[HSEsol] pyrite-type RuS2 (space group #205): calculated band gap = 1.5 eV [measured: band gap = 1.4 eV (laurite, approximate value)]
[PBEsol] RuRh (space group #156): resistivity from phonons at 300 K (in the basal plane) = 8.107 μΩ cm, resistivity from phonons at 300 K (along c) = 13.54 μΩ cm, electron-phonon coupling constant λ = 0.487, electrons' mean free path at 300 K = 6.298 nm
[PET-OMAD-S (machine-learned potential)] AlScY2N4 (space group #166): bulk modulus = 184 GPa
[PBEsol] fluorite-type Al2Pt (space group #225): elastic constant C44 = 46.29 GPa, Poisson's ratio (Hill average) = 0.365, longitudinal speed of sound in a polycrystal = 4.919 km/s, transverse speed of sound in a polycrystal = 2.267 km/s, elastic Debye temperature = 295.3 K
[PBEsol] cubic BAs (space group F-43m), +1.5% biaxial strain in the (001) plane: lowest optical phonon at the zone centre (negative if imaginary) = 675.4 cm⁻¹, mean lattice thermal conductivity at 300 K = 1123 W/(m K), lattice thermal conductivity across the c axis at 300 K = 1130 W/(m K), lattice thermal conductivity along the c axis at 300 K = 1110 W/(m K), mean lattice thermal conductivity at 300 K with a single isotope of each element = 1281 W/(m K) [measured: unstrained BAs (F-43m): thermal conductivity = 2400 W/(m K) (295 K, nanosecond TDTR with no transducer); unstrained BAs (cubic, F-43m): thermal conductivity = 1300 W/(m K); unstrained BAs (zincblende, F-43m): thermal conductivity = 1180 W/(m K) (single crystal, 298 K, isotopically pure 11B, highest of many spots, time-domain thermoreflectance)]
[LDA+SOC] AlB2-type TaB2: density of states within about 0.2 eV of the Fermi level = 0.329 states/eV per atom, mean Fermi velocity = 8.646 10⁵ m/s
[PBE+D3(BJ)] NiAs-type SnAu, pressurized to 4 GPa: volume = 22 Å³ per atom [measured: SnAu (P63/mmc) at ambient pressure: volume = 22.35 Å³/atom (diffraction)]
[PET-OMAD-S (machine-learned potential)] AgRb3Br4 (space group #221): bulk modulus = 22 GPa
[PBEsol] pyrite-type CuSe2: formation energy = -0.1 eV per atom [measured: CuSe2 (Pnnm): formation enthalpy = -43.1 kJ/mol (powder, 298.15 K, calorimetry)]
[PBEsol+SOC] VNb2CN2 (space group #187) (remark: doubtful: it includes the strain energy of another functional's geometry): formation energy = -0.9 eV per atom
[PBE] In3Pd2 (space group #164): formation energy = -0.5 eV per atom [measured: formation enthalpy = -276.2 kJ/mol (powder, 320 K, liquid-tin solution calorimetry)]
[PBEsol] TiNbN2 (space group #160): volume = 12 Å³ per atom
[GW (G0W0 from PBE)] rock-salt ZnO (space group Fm-3m): calculated band gap = 2.4 eV [measured: ZnO (P63mc): band gap = 3.4 eV (0 K)]
[LDA] NbAs (space group P-6m2): volume = 17 Å³ per atom [measured: NbAs (I41md): volume = 17.39 Å³/atom (diffraction)]
[PBEsol] rock-salt NaBr (space group Fm-3m), at 1.5 GPa: calculated smallest direct gap = 4.259 eV [measured: NaBr (NaCl structure, Fm-3m) at ambient pressure: band gap = 7.5 eV (approximate value)]
[LDA] rock-salt TaC (space group #225), pressurized to 16 GPa: calculated band gap = 0.0 eV
[PBEsol] InAuO2 (space group #194): elastic constant C44 = 16.44 GPa, Poisson's ratio (Hill average) = 0.384, longitudinal speed of sound in a polycrystal = 4.317 km/s, transverse speed of sound in a polycrystal = 1.877 km/s, elastic Debye temperature = 257.8 K
[PBEsol] diamond-cubic Ge (space group Fd-3m), at 1.5 GPa (remark: doubtful: the gap is so narrow that the bands may be crossed or inverted): calculated band gap = 0.1 eV
[Stillinger-Weber (force field)] wurtzite CdTe (space group #186), pressurized to 4.5 GPa: volume = 30 Å³ per atom [measured: CdTe (F-43m) at ambient pressure: volume = 34.01 Å³/atom (diffraction)]
[PBEsol] NbTaP2 (space group #123) (remark: without LO-TO splitting): highest zone-center phonon frequency = 356 cm⁻¹
[GW (G0W0 from PBE)] zinc-blende InP (space group #216), biaxial ε∥ = +1%, (110) plane: calculated band gap = 1.1 eV [measured: InP (F-43m): band gap = 1.3 eV (p-type)]
[PBEsol] antifluorite Be2B (remark: without LO-TO splitting): highest zone-center phonon frequency = 706 cm⁻¹
[PBEsol] CuAu-type BiNa: bulk modulus = 33 GPa
[revPBE] L12 Al3Sc (space group #221), -4.5% (110) biaxial strain, out-of-plane dimension fixed: density of states within about 0.2 eV of the Fermi level = 0.311 states/eV per atom, mean Fermi velocity = 7.231 10⁵ m/s, energy relative to the unstrained cell = 52.63 meV/atom, mean in-plane stress, positive in tension = -12.01 GPa
[CHGNet 0.3.0 (machine-learned potential)] hcp Hf, pressurized to 1 GPa: lowest optical phonon at the zone centre (negative if imaginary) = 33.75 cm⁻¹
[MACE-MPA-0 (machine-learned potential)] body-centered cubic K, biaxial ε∥ = -1.6%, (110) plane: volume = 74 Å³ per atom [measured: unstrained K (Im-3m): volume = 75.62 Å³/atom (diffraction)]
[PBEsol] kotulskite (PdTe) (space group #194): resistivity at 300 K = 22 μΩ cm [measured: resistivity = 61.7 μΩ cm (NiAs-type hexagonal, single crystal, 300 K, four-probe resistivity)]
[TASK] AlSc2N3 (space group #139), +4.5% [001] uniaxial strain: mean electron effective mass = 0.27 electron masses
[PW91] AlBNP (space group #156), biaxial ε∥ = +1.6%, (0001) plane: energy relative to the unstrained cell = 7.542 meV/atom, mean in-plane stress, positive in tension = 6.182 GPa
[SCAN] wurtzite BeTe (space group #186): volume = 22 Å³ per atom
[PBE+D3(BJ)] CuCaO2 (space group #123), biaxial ε∥ = +2%, (100) plane: volume = 12 Å³ per atom
[r2SCAN] 9R Li (space group R-3m), +1.12% shear strain between [11-20] and [0001] (remark: doubtful): mean distance to the nearest neighbour = 3.084 Å, shortest distance from Li to its first shell of neighbours = 3.084 Å, longest distance from Li to its first shell of neighbours = 3.123 Å